thallium chromium telluride TlCrTe₂ (No. 164) by DFT-r2SCAN → incompressibility 40 GPa
chromium oxide CrO₂ (No. 62) by r²SCAN+U → E_form -2.0 eV atom⁻¹; vs experiment: CrO2 (P42/mnm): formation enthalpy -590 kJ/mol (298 K)
post-perovskite CaIrO₃ by DFT-HSE06 (remark: the magnetic order is undecided) → net magnetization 0.0 μB per atom; vs experiment: saturation moment per atom 0.008 μB (polycrystal, 5 K, SQUID magnetometry)
YMn3Al4O12 (Im-3) by r²SCAN+U → density ρ 4.98 g/cm3, E_hull (compound itself excluded from the hull) 3 meV/atom
magnesium rhodium silicide MgRh₂Si (No. 225), (110) slab by DFT-r2SCAN → surface energy per unit area 1.4 J/m²
palladium niobium sulfide PdNb₃S₆ (No. 182) by DFT-r2SCAN → incompressibility 82 GPa
barium vanadium oxide Ba₂V₂O₇ (No. 2) by r²SCAN+U → rigidity modulus 21 GPa, tensile modulus 56 GPa
Cu₂GeO₃ (No. 9) by DFT-r2SCAN → E_form -1.0 eV atom⁻¹